Calculated properties

| Crystal | Space group | Case | Functional | Remark | Result | experimental value |
|---|---|---|---|---|---|---|
| SnZnN<sub>2</sub> | P-4m2 | - | the study of doping limits (r²SCAN, against HSE06's band edges) | - | p-type doping limit above the valence-band top 0.83 eV; n-type doping limit below the conduction-band bottom -1.16 eV | - |
| MgLiB<sub>3</sub>C<sub>3</sub> | R-3c | (0001) surface plane | DFT (r2SCAN) | - | surface energy 1.17 J/m2 | - |
| ZrTl<sub>2</sub>O<sub>3</sub> | Pnma | - | hybrid DFT (HSE06) | - | calculated band gap 2.70 eV | - |
| Sn<sub>2</sub>PtMg<sub>2</sub>O<sub>8</sub> | C2/m | - | hybrid DFT (HSE06) | - | formation energy -1.74 eV/atom | - |
| Ga<sub>2</sub>SiTe | P-4m2 | - | DFT (PBEsol) | - | volume 25.4 Å³/atom | - |
| SnZnAgLiTe<sub>4</sub> | I-4 | - | G0W0 with spin-orbit coupling | - | calculated band gap 1.44 eV | - |
| Sn<sub>2</sub>CaCs<sub>3</sub>Br<sub>9</sub> | Pnma | (011) surface plane, different surface termination | r²SCAN+rVV10 | perhaps lowered by a distortion | surface energy 0.28 J/m2 | - |
| CaFe2O4-type Gd<sub>2</sub>BaO<sub>4</sub> | - | - | DFT (r2SCAN) | - | magnetic moment 0.00 μB/atom | - |
| W<sub>2</sub>Ba<sub>3</sub>O<sub>9</sub> | R-3c | - | DFT (r2SCAN) | - | formation energy -2.92 eV/atom | - |
| Zn<sub>5</sub>MgO<sub>6</sub> | P31m | - | DFT (r2SCAN) | - | shear modulus 43 GPa; Young's modulus 118 GPa | - |
| MnNa<sub>3</sub>O<sub>4</sub> | Pmn2<sub>1</sub> | (120) surface plane | DFT (r2SCAN) | - | surface energy 0.44 J/m2 | - |
| Ga<sub>17</sub>O<sub>21</sub>N<sub>3</sub> | Cm | - | r²SCAN+rVV10 | - | formation energy -1.90 eV/atom | - |
| Hg<sub>2</sub>Pt<sub>5</sub>Ti | I4/mmm | - | DFT (r2SCAN) | - | calculated band gap 0.00 eV | - |
| ScInSe2 | R3m | - | r²SCAN+rVV10 | - | density 5.26 g/cm³; energy above competing phases 46 meV/atom; cohesive energy 4.42 eV/atom | - |
| V3Mo2O12 | Pbcn | - | DFT (r2SCAN) | - | density 3.33 g/cm³; energy above competing phases 34 meV/atom; cohesive energy 5.84 eV/atom; states at Fermi level 0.21 per eV per atom | - |
| NaHf4Sn2B6 | P-3m1 | - | DFT (r2SCAN) | - | formation energy -0.81 eV/atom | - |
| Cu2InAlS4 | I-4 | - | DD-r²SCANH with spin-orbit coupling | - | calculated band gap 2.27 eV | - |
| B<sub>4</sub>AsP<sub>3</sub> | Pmn2<sub>1</sub> | (210) surface plane | DFT (r2SCAN) | - | surface energy 1.48 J/m2 | - |
| Be<sub>4</sub>HgTe<sub>5</sub> | C222 | (051) surface plane | r²SCAN+rVV10 | - | surface energy 0.45 J/m2 | - |
| TiHf<sub>8</sub>ScN<sub>12</sub> | P2/m | (001) surface plane | DFT (r2SCAN) | - | surface energy 1.51 J/m2 | - |
| Hf<sub>6</sub>Ge<sub>5</sub> | Ibam | - | DFT (r2SCAN) | - | shear modulus 83 GPa; Young's modulus 207 GPa | - |
| Al<sub>2</sub>BeZn<sub>5</sub>Cu<sub>2</sub>Se<sub>4</sub>S<sub>6</sub> | C222 | - | hybrid DFT (HSE06) | - | volume 20.0 Å³/atom | - |
| Ni<sub>2</sub>CoB<sub>3</sub> | Cmcm | - | DFT (r2SCAN) | - | volume 7.8 Å³/atom | - |
| Hf<sub>2</sub>ThN<sub>4</sub> | Cmcm | (001) surface plane | DFT (r2SCAN) | - | surface energy 1.69 J/m2 | - |
| ThGeTe | I4/mmm | - | DFT (r2SCAN) | - | volume 27.5 Å³/atom | - |
| tetragonal SrHfO3 | I4/mcm | - | DFT (r2SCAN) | - | density 7.63 g/cm³; energy above competing phases 7 meV/atom; cohesive energy 6.98 eV/atom | SrHfO3 (perovskite): density = 7.74 g/cm³ (from unit-cell volume) |
| Ti3SnC2 MAX phase | P63/mmc | (10-12) surface | DFT (r2SCAN) | - | surface energy 1.98 J/m2 | - |
| CdMgSrP<sub>2</sub> | P2<sub>1</sub>/m | (001) surface plane | DFT (r2SCAN) | - | surface energy 0.66 J/m2 | - |
| cubic perovskite SnSrO<sub>3</sub> | - | - | DFT (r2SCAN) | - | calculated band gap 2.15 eV | SnSrO3 (Pnma): band gap = 4.1 eV |
| Ca3GeSe2S2 | P21 | - | r²SCAN+rVV10 | - | shear modulus 32 GPa; Young's modulus 78 GPa | - |
| MgBa<sub>2</sub>Cl<sub>6</sub> | P-3 | - | r²SCAN+rVV10 | - | density 3.74 g/cm³; energy above competing phases 15 meV/atom; cohesive energy 4.32 eV/atom | - |
| Rh<sub>3</sub>Mn<sub>4</sub>Te<sub>4</sub> | I-42m | - | DFT (r2SCAN) | - | shear modulus 29 GPa; Young's modulus 79 GPa | - |